CsInSb2As2 in C2 by r²SCAN+rVV10 → computed direct band gap 1.44 eV
kesterite CZGS by HSE → computed direct band gap 2.00 eV, computed electronic band gap Eg with SOC included 2.00 eV, mass density 4.31 g cm⁻³, decomposition energy ΔEd (compound minus competing phases) -19 meV per atom; vs expt.: band gap = 2.11 eV (10 K, optical transmission), band gap = 2.25 eV (single crystal, spectroscopic ellipsometry at room temperature); Cu2ZnGeS4 (orthorhombic wurtz-stannite, Pmn21): density = 4.35 g/cm³ (calculated from X-ray cell)
K12Pr10Se3S20 in P2 by HSE (remark: 4f levels left out) → computed direct band gap 1.91 eV, computed electronic band gap Eg with SOC included 1.63 eV
ScSiS3 in P-31m by HSE → computed direct band gap 1.93 eV
Cu2CdO4 in I41/a by HSE → computed direct band gap 1.76 eV
strontium dialuminate in C2/c by HSE → computed direct band gap 5.55 eV; vs expt.: SrAl4O7 (C2/c): optical gap = 5.11 eV (powder, doped with 15% Dy3+, combustion synthesis, UV absorption)
Hg3MoO4 in P2/c by HSE → computed direct band gap 1.40 eV, computed electronic band gap Eg with SOC included 1.35 eV
HfTiO4 in Pca21 by HSE → computed direct band gap 4.63 eV